compound, symmetry, system, experiment, theory, remark, result
ScMoN₂, R3̄m, -, -, SCAN+rVV10, -, volume 10.4 Å³/atom
RbIBr2, R-3m, -, -, DFT-PBEsol, -, hole mass (harmonic mean over directions) 1.876 m_e
Ag₂SiSeTe₂, Cmc2₁, biaxially strained by +0.8% in the (100) plane, -, DFT (r2SCAN), -, mean electron effective mass 0.12 m_e
CrSCl, Pmmn, biaxially strained by +1% in the (001) plane, -, DFT (LDA), -, largest spin moment on one atom 2.723 μB; magnetocrystalline anisotropy (positive for an easy axis) -0.007 meV/atom; magnetocrystalline anisotropy per volume (positive for an easy axis) -0.058 MJ/m³; orbital moment of the most magnetic element -0.031 μB
NbCr₆Mo, P4/mmm, +1.12% [100]/[001] shear strain, -, DFT-PBEsol, -, density of states within about 0.2 eV of the Fermi level 0.553 states/eV per atom; energy relative to the unstrained cell 0.456 meV/atom; shear stress 1.041 GPa
Ti3Nb2Cr2, C2/m, -, -, DFT (r2SCAN), -, density 6.615 g/cm³; mean distance to the nearest neighbour 2.616 Å; lattice constant a 10.04 Å; lattice constant b 3.091 Å; lattice constant c 7.121 Å; β of the conventional cell 100.1 °
MgAl₂SnO₆, P3̄m1, -, -, rev-vdW-DF2, -, formation energy -2.61 eV/atom
MgP₂O₆, P3̄1m, constrained to the MgAs₂O₆ lattice, -, vdW-DF2, -, bulk modulus 68 GPa
NaCl-type SrO, -, biaxially strained by +2% in the (110) plane, unstrained SrO (Fm-3m): volume = 17.01 Å³/atom (diffraction), PET-OMAD-S (machine-learned potential), -, volume 17.3 Å³/atom
Cs₂SiF₆, Fm3̄m, constrained to the Cs₂GeF₆ lattice, -, evGW@r2SCAN, -, calculated smallest direct gap 12.27 eV
MgCu₂I₄, I4̄2m, -, -, DFT-PBEsol, -, elastic Debye temperature 149.0 K
BeZnGe₂N₄, Ama2, -, -, hybrid DFT (HSE06), doubtful: two programs disagree under PBEsol, formation energy -0.40 eV/atom
Ge₂HfSiO₈, Pmmm, -, -, TPSS, doubtful: it includes the strain energy of another functional's geometry, formation energy -2.33 eV/atom
C₁₆F₈I₂, P2₁/c, under 8 GPa, "C16F8I2 (P21/c) at ambient pressure: volume = 15.33 Å³/atom (123 K, diffraction)", rVV10, -, volume 11.7 Å³/atom
Ca₂SF₂, P3̄m1, -, -, DFT-PBEsol, doubtful, hole mass (harmonic mean over directions) 1.139 m_e
Bi₂Te₃, P3̄m1, -, "Bi2Te3 (tetradymite, R-3m): electron mass = 0.58 m_e (density-of-states)", DFT (LDA), -, mean electron effective mass 0.10 m_e
GeSe₂, P3̄m1, -, -, MS2, doubtful: it includes the strain energy of another functional's geometry, energy relative to the P41212 structure 56.55 meV/atom
Ga₇P₆Sb, R3m, -, -, optB88-vdW, doubtful: it includes the strain energy of another functional's geometry, formation energy -0.33 eV/atom
Cs2CdS2, Ibam, -, -, hybrid DFT (HSE06), -, calculated smallest direct gap 3.296 eV
Au₅Ag₄Bi, P3m1, -, -, optB88-vdW, -, calculated band gap 0.00 eV
ZrTeSe₂, Pm, constrained to the ZrTeS₂ lattice, -, r2SCAN+D3(BJ), -, mean distance to the nearest neighbour 2.652 Å; mean distance from the Se site to its first shell of neighbours 2.715 Å
GeO₂, C2/m, -, "GeO2 (rutile, P42/mnm): band gap = 4.68 eV", TM, -, calculated band gap 2.50 eV
GeAs₂S₂Te₂, Pmm2, under 0.5 GPa, -, DFT (r2SCAN), -, lattice constant a 5.517 Å; lattice constant b 5.637 Å; lattice constant c 11.37 Å; density 5.088 g/cm³; mean distance to the nearest neighbour 2.449 Å; mean distance from the As site to its first shell of neighbours 2.797 Å
Mg₃Sc₂O₆, R3m, -, -, hybrid DFT (HSE06), -, mean electron effective mass 0.77 m_e